formula; symmetry; system; theory; remark; top zone-centre optical mode [cm^-1]; experiment
Mo2CrMn3; R-3m; -; MACE-MPA-0 (machine-learned potential); without LO-TO splitting; 253; -
Pb2CdSnTe4; R3m; -; PET-OMat-S (machine-learned potential); without LO-TO splitting; 128; -
Na2LiInBr2Cl4; P1; +1.6% axial strain in the [100] direction; DFT-r2SCAN; without LO-TO splitting; 268; -
ScSbFe2O6; R3; -; DFT-r2SCAN; "not the ground state; without LO-TO splitting"; 645; -
HfZr2Pt3Sn3; Amm2; using the HfZr2Pt3Zn3 cell parameters; DFT-r2SCAN; without LO-TO splitting; 251; -
YCo2P2; I4/mmm; under biaxial strain of -0.8% in the (100) plane; DFT-r2SCAN; without LO-TO splitting; 398; -
PbPtO4; I41md; -; DFT-PBEsol; without LO-TO splitting; 719; -
CrCo2; Immm; -; PET-OMat-S (machine-learned potential); without LO-TO splitting; 258; -
CdHg3ZnSe5; Imm2; at 4 GPa; DFT-PBEsol; without LO-TO splitting; 226; -
HfPtSSe3; P3m1; +4.5% biaxial strain in the (0001) plane; optB88-vdW; without LO-TO splitting; 263; -
MgHgS2; R-3m; -; DFT-PBEsol; without LO-TO splitting; 382; -
Au2In2S3Se; C2; -; PET-MAD-S 1.6 (machine-learned potential); without LO-TO splitting; 336; -
LaCuS2; P3m1; at p = 1 GPa; DFT-r2SCAN; without LO-TO splitting; 328; -
SrMg2P2O8; R-3; -; r2SCAN+D3(BJ); without LO-TO splitting; 1195; -
CdGaAsTe; R3m; -; DFT-PBEsol; without LO-TO splitting; 223; -
theta-Al2O3; -; at p = 1.5 GPa; DFT-r2SCAN; without LO-TO splitting; 855; Al2O3 (corundum, R-3c) at ambient pressure: highest zone-centre phonon = 751 cm⁻¹ (ceramic, Raman backscattering)
ScNiPdIn; F-43m; -; DFT-r2SCAN; without LO-TO splitting; 226; -
La2PdIrMg4; Amm2; using the La2PdIrIn4 cell parameters; PET-OMAD-S (machine-learned potential); without LO-TO splitting; 279; -
Pb2CrO4; I4/mmm; -; SevenNet-l3i5 (machine-learned potential); without LO-TO splitting; 418; -
Ba2HFCl2; P-4m2; using the Sr2HFCl2 cell parameters; SevenNet-l3i5+D3(BJ) (machine-learned potential); without LO-TO splitting; 1049; -
La2PdIrAl4; Amm2; -; PET-OMAD-S (machine-learned potential); without LO-TO splitting; 345; -
CdHgZn2S4; Amm2; -; Stillinger-Weber (force field); without LO-TO splitting; 446; -
Na3Pd; I4/mmm; -; DFT-r2SCAN; without LO-TO splitting; 172; -
CaZn7O8; P3m1; under biaxial strain of +0.75% in the (10-10) plane; DFT-r2SCAN; without LO-TO splitting; 555; -